Simulation summary

| compound | symmetry | case | method | remark | result | experiment |
|---|---|---|---|---|---|---|
| MnLi₂Sn | Fm3̄m | - | HSE06 | - | largest spin moment on one atom 4.517 μB | - |
| Bi₃NiO₆ | P31c | - | PBE+U | - | largest spin moment on one atom 1.760 μB | - |
| Ba₄ZrMn₃O₁₂ | R3̄m | - | PBE+U | - | largest spin moment on one atom 3.030 μB | - |
| Na4VF7 | P1 | - | r2SCAN | - | largest spin moment on one atom 1.860 μB | - |
| Rb₂K₂Mn₃O₅ | P1̄ | - | r2SCAN | - | largest spin moment on one atom 4.390 μB | - |
| HfNbTi2O8 | Pm | +2.4% shear strain between [100] and [010] | PBE | - | largest spin moment on one atom 0.282 μB; energy relative to the unstrained cell 2.045 meV/atom; shear stress 2.327 GPa | - |
| H₁₂CuSnN₂O₆ | P1̄ | (100) plane strained biaxially by +3% | MS2 | - | largest spin moment on one atom 0.684 μB | - |
| double perovskite LiLa₂RuO₆ | - | - | r2SCAN | not the ground state | largest spin moment on one atom 1.581 μB | ordered moment = 2.2 μB (powder, for Ru, neutron diffraction) |
| Ba8EuB6N12 | Pm-3m | - | PBE+U | - | largest spin moment on one atom 6.710 μB | - |
| LaBiFe2O6 | R3 | - | mBJ | - | largest spin moment on one atom 4.004 μB | - |
| RbMn₂F₅ | Imma | - | r2SCAN | - | largest spin moment on one atom 4.600 μB | - |
| La₃Co₂Ga₅Sn₄ | Immm | - | PBE | - | largest spin moment on one atom 0.000 μB | - |